Simulation summary

compound & symmetry & case & theory & remark & theoretical band gap [eV] & measured \\
\hline
AsBBaPt$_2$ & I4mm, No. 107 & - & optB86b-vdW & - & 0.0 & - \\
ordered Hg$_{0.25}$Zn$_{0.75}$Se$_{0.5}$Te$_{0.5}$ & P3m1, No. 156 & -1.5% [11-20] uniaxial strain & HSE06 & - & 0.5 & - \\
stannite Cu$_2$GeHgTe$_4$ & - & - & HSE06 & - & 0.4 & - \\
KO$_5$SbZr & C2/c, No. 15 & in the KZrPO$_5$ lattice & HSE06 & - & 3.8 & - \\
AuCsHgTe$_2$ & Cmme, No. 67 & - & GW (G₀W₀@PBE) & - & 1.5 & - \\
InAlSb2 & P-4m2 & +1.6% biaxial strain in the (001) plane, other dimensions held & LDA (VWN) & doubtful: the gap is so narrow that the bands may be crossed or inverted & 0.1 & - \\
AlGeY & P-62m, No. 189 & - & OFR2 & - & 0.0 & - \\
Hg$_3$S$_2$Se & Imm2, No. 44 & - & HISS & - & 0.5 & - \\
Bi$_2$S$_7$Sr$_2$ & Imma, No. 74 & - & HSE06 & - & 0.0 & - \\
BeCd$_3$S$_4$ & I-42m, No. 121 & - & GW (G₀W₀@HSE06) & - & 3.1 & - \\
zinc-blende ZnSe & - & - & SCAN0 & - & 3.4 & band gap = 2.69 eV \\
ordered Mg$_{0.5}$Zn$_{0.25}$Cd$_{0.25}$Se & Cm, No. 8 & +2% (010) biaxial strain & HISS & - & 2.8 & - \\
As$_2$Ga$_3$Sb & Cmc2$_1$, No. 36 & - & HSE03 & - & 0.7 & - \\
wolframite-type nickel(II) molybdate & P2/c, No. 13 & under biaxial strain of +2% in the (010) plane, other dimensions fixed & HSE12s & not the ground state & 3.9 & unstrained NiMoO4 (P2/c): band gap = 1.7 eV (polycrystal, 295 K, optical reflectance edge) \\
L12 FePt3 & Pm-3m & -0.8% biaxial strain in the (001) plane & PBEsol+DMFT & not the ground state & 0.0 & - \\
tungsten hemiboride (W$_2$B) & I4/mcm, No. 140 & - & MS2 & - & 0.0 & band gap = 0 eV (a metal, no gap) \\